{"formula": "Cu2SnCl4", "sg": "I422", "xc": "HSE06", "calculated min. direct gap [eV]": 2.28}
{"formula": "As1 Se4 Tl3", "sg": "R3m", "xc": "HSE06", "calculated min. direct gap [eV]": 1.69}
{"formula": "Cs2Cu2ZrTe4", "sg": "C222", "xc": "r2SCAN", "calculated min. direct gap [eV]": 1.87}
{"formula": "Cu3 Li1 Se4 Sr2", "sg": "Pmn2₁", "xc": "HSE06", "calculated min. direct gap [eV]": 2.06}
{"formula": "Cs2 Ge2 O3", "sg": "Pnma", "xc": "HSE06", "calculated min. direct gap [eV]": 3.78}
{"formula": "Ag2 Cr2 O7", "sg": "P1̄", "xc": "r2SCAN+U", "calculated min. direct gap [eV]": 1.56}
{"formula": "Ba3 K1 N3 Te3", "sg": "P2/m", "xc": "HSE06", "calculated min. direct gap [eV]": 2.45}
{"formula": "spinel CdSc₂Se₄", "xc": "HSE06+D3", "calculated min. direct gap [eV]": 1.31, "mass density [g/cm³]": 5.01, "decomposition energy ΔE_d (compound minus competing phases) [meV atom⁻¹]": 0}
{"formula": "chalcopyrite AgAlSe₂", "xc": "HSE06", "calculated min. direct gap [eV]": 2.34, "experimental value": "band gap = 2.55 eV"}
{"formula": "LiBa2CaH7", "sg": "P1", "xc": "r2SCAN", "calculated min. direct gap [eV]": 2.63}
{"formula": "Br4 Ga2 Zn1", "sg": "Fddd", "xc": "HSE06", "calculated min. direct gap [eV]": 3.57}
{"formula": "Cl2 Mo2 S1", "sg": "Cmcm", "xc": "HSE06", "calculated min. direct gap [eV]": 1.86}
{"formula": "B2 S4 Sr1", "sg": "R3̄", "xc": "r2SCAN", "calculated min. direct gap [eV]": 3.32}
{"formula": "O2 Sc2 Se1", "sg": "P6₃/mmc", "xc": "HSE06", "calculated min. direct gap [eV]": 2.82}
{"formula": "PtS2", "sg": "P21/c", "xc": "HSE06", "calculated min. direct gap [eV]": 2.55}
{"formula": "O8 Pb1 Si2 Zr1", "sg": "P2/c", "xc": "r2SCAN+rVV10", "calculated min. direct gap [eV]": 2.34}
{"formula": "B1 F1 O1", "sg": "Iba2", "xc": "r2SCAN+D4", "calculated min. direct gap [eV]": 10.05}
{"formula": "Al2 S4 Sr1", "sg": "C222", "xc": "r2SCAN+rVV10", "calculated min. direct gap [eV]": 2.78}
{"formula": "Cl14 Ge2 Mg1 Pb1", "sg": "P3̄1c", "xc": "HSE06", "calculated min. direct gap [eV]": 2.94}
{"formula": "Br1 O2 Pb2 Tl1", "sg": "P4/nmm", "xc": "HSE06+D3", "calculated min. direct gap [eV]": 1.28, "mass density [g/cm³]": 8.95, "decomposition energy ΔE_d (compound minus competing phases) [meV atom⁻¹]": 43}
{"formula": "Br1 Cl6 Nb3", "sg": "I4/mmm", "xc": "HSE06", "calculated min. direct gap [eV]": 0.94}
{"formula": "As1 I1 Sr2", "sg": "R3̄m", "xc": "HSE06", "calculated min. direct gap [eV]": 2.27}
{"formula": "ThN2H2", "sg": "P21/c", "xc": "HSE06", "calculated min. direct gap [eV]": 3.89}
{"formula": "LiAg2TaS4", "sg": "I-42m", "xc": "HSE06", "calculated min. direct gap [eV]": 3.23}